Computed values

When TaVPt6 (Pmm2, no. 25) is calculated with PBEsol, the volume per atom is 14.9 Å³ per atom.

We ran r2SCAN on Y2IrSi2 (P4/mbm) and found that its volume per atom is 18.9 Å³ per atom.

When H2P2ZrO6 (P-3, no. 147) is calculated with r2SCAN+D3(BJ), the volume per atom is 12.4 Å³ per atom. Experiment gives H2P2ZrO6 (P-3m1) a volume of 12.89 Å³/atom (diffraction).

We ran PBEsol on Cu3TaNbO8 (P1, no. 1) (remark: not the ground state) and found that its volume per atom is 11.5 Å³ per atom.

When Pt4AuCu (P4/mmm, no. 123) is calculated with PET-OMat-S (machine-learned potential), the volume per atom is 15.4 Å³ per atom.

We ran SevenNet-l3i5 (machine-learned potential) on BaPtIn2 (P21/m, no. 11) and found that its volume per atom is 28.1 Å³ per atom.

We ran r2SCAN on Hf4Zr3Ti3Cu2 (R-3m, no. 166) and found that its volume per atom is 19.6 Å³ per atom.

We ran r2SCAN on Fe2Co2Pd4AsP3 (Fmm2) and found that its volume per atom is 12.9 Å³ per atom.